Within DFT (PBE), orthorhombic NaTlPtS<sub>2</sub> (Cmc2<sub>1</sub>, #36) is found to have a theoretical least direct gap of 0.96 eV.
Within HSE06+D3, orthorhombic CsLuMgS<sub>3</sub> (Cmcm, #63) is found to have a theoretical least direct gap of 3.94 eV, a density of 4.54 g/cm³ and an energy above competing phases of 60 meV/atom.
trigonal BaMoO<sub>4</sub> (barium molybdate) (P3, #143) was studied in r2SCAN meta-GGA, where its theoretical least direct gap equals 4.55 eV. Measurements on BaMoO4 (scheelite, I41/a) find an optical gap of 4.47 eV (powder, ball-milled 30 min at 850 rpm, crystallite size 27 nm, UV-Vis absorption).
rhombohedral RbCaRhH<sub>6</sub> (R3m, #160) was studied in HSE06 hybrid DFT, where its theoretical least direct gap equals 4.47 eV.
Within r2SCAN meta-GGA, RbF3 (R-3m) is found to have a theoretical least direct gap of 2.81 eV.
Within HSE06 hybrid DFT, tetragonal Cs<sub>2</sub>Na<sub>2</sub>H<sub>3</sub>F (P4/nmm, #129) is found to have a theoretical least direct gap of 4.17 eV.
Within r2SCAN+rVV10, monoclinic CsInBr<sub>3</sub> (P2<sub>1</sub>/c, #14) is found to have a theoretical least direct gap of 1.54 eV.
orthorhombic NaAuTe (Pnma, #62) was studied in r2SCAN meta-GGA, where its theoretical least direct gap equals 1.65 eV.
orthorhombic TaNCl<sub>2</sub> (Imm2, #44) was studied in HSE06 hybrid DFT, where its theoretical least direct gap equals 1.31 eV.
NiAs-type manganese selenide was studied in HSE06+D3, where its theoretical least direct gap equals 2.58 eV and its density equals 5.83 g/cm³. Measurements on MnSe (F-43m) find a band gap of 3.4 eV (film). Measurements on MnSe (α, NaCl type, Fm-3m) find a density of 5.456 g/cm³ (X-ray lattice constant).
monoclinic ZrSeS (P2<sub>1</sub>/m, #11) was studied in HSE06 hybrid DFT, where its theoretical least direct gap equals 1.50 eV.
monoclinic CrOsAs<sub>4</sub> (P2/m, #10) was studied in HSE06 hybrid DFT, where its theoretical least direct gap equals 0.57 eV.
defect chalcopyrite mercury thiogallate (I-4, #82) was studied in HSE06 hybrid DFT, where its theoretical least direct gap equals 2.70 eV. In the lab, it shows a smallest direct gap of 2.84 eV (thiogallate, 300 K, optical).
rhombohedral K<sub>3</sub>Cu<sub>3</sub>P<sub>2</sub> (R-3m, #166) was studied in HSE06 hybrid DFT, where its theoretical least direct gap equals 2.08 eV.
HP-bismuth oxide was studied in HSE06 hybrid DFT, where its theoretical least direct gap equals 2.58 eV. In the lab, Bi2O3 (β, tetragonal, P-421c) shows a band gap of 2.58 eV.
trigonal GeO<sub>2</sub> (germanium dioxide) (P-31m, #162) was studied in HSE06 hybrid DFT, where its theoretical least direct gap equals 3.21 eV and its density equals 6.37 g/cm³. Experiment gives GeO2 (phase not stated) a density of 4.228 g/cm³ (298 K). Experiment gives GeO2 (rutile, P42/mnm) a band gap of 4.68 eV (10 K, optical absorption).
Within HSE06 hybrid DFT, hexagonal Ag<sub>4</sub>PbSI<sub>4</sub> (P6<sub>3</sub>mc, #186) is found to have a theoretical least direct gap of 2.06 eV.
Within HSE06 hybrid DFT, Ba3BiN (Pm-3m) is found to have a theoretical least direct gap of 0.51 eV.
Within HSE06 hybrid DFT, Al2TeS4 (I4/m) is found to have a theoretical least direct gap of 2.85 eV.
Within r2SCAN meta-GGA, Li4Hf16Pd17Sn17 (I-4) is found to have a theoretical least direct gap of 0.51 eV.
hexagonal SrCuSb (P6<sub>3</sub>/mmc, #194) was studied in HSE06 hybrid DFT, where its theoretical least direct gap equals 1.10 eV and its density equals 5.74 g/cm³.
Within HSE06 hybrid DFT, BaSrTiSnO6 (Pmm2) is found to have a theoretical least direct gap of 4.81 eV.
Within HSE06 hybrid DFT, rhombohedral Bi<sub>2</sub>TeS<sub>2</sub> (R3m, #160) is found to have a theoretical least direct gap of 1.36 eV.
Lu(IO3)(OH)2 (P1) was studied in HSE06 hybrid DFT, where its theoretical least direct gap equals 5.17 eV.
Within HSE06 hybrid DFT, trigonal TlNi<sub>2</sub>S<sub>3</sub> (P-3m1, #164) is found to have a theoretical least direct gap of 1.00 eV.
tetragonal Rb<sub>3</sub>BaHTe<sub>2</sub> (I4mm, #107) was studied in HSE06 hybrid DFT, where its theoretical least direct gap equals 2.72 eV.
monoclinic Li<sub>5</sub>Cu<sub>3</sub>Co<sub>2</sub>O<sub>10</sub> (C2/m, #12) was studied in r2SCAN+U, where its theoretical least direct gap equals 0.49 eV.
Within HSE06 hybrid DFT, triclinic CsInSn<sub>2</sub>Te<sub>6</sub> (P1, #1) is found to have a theoretical least direct gap of 1.82 eV.
Within HSE06 hybrid DFT, rhombohedral ordered GeBr<sub>0.5</sub>Cl<sub>3.5</sub> (R3m, #160) is found to have a theoretical least direct gap of 4.21 eV.
monoclinic KPt(CN)<sub>3</sub> (C2, #5) was studied in HSE06 hybrid DFT, where its theoretical least direct gap equals 4.65 eV and its theoretical band gap with spin-orbit coupling equals 4.36 eV.
rock-salt AgCl (Fm-3m) was studied in HSE06 hybrid DFT, where its theoretical least direct gap equals 4.53 eV. Experimentally, it has a smallest direct gap of 5.1 eV (roughly, at an unstated temperature, from the absorption edge).
Within HSE06 hybrid DFT, rhombohedral AgTa(BO<sub>3</sub>)<sub>2</sub> (R-3, #148) is found to have a theoretical least direct gap of 4.60 eV.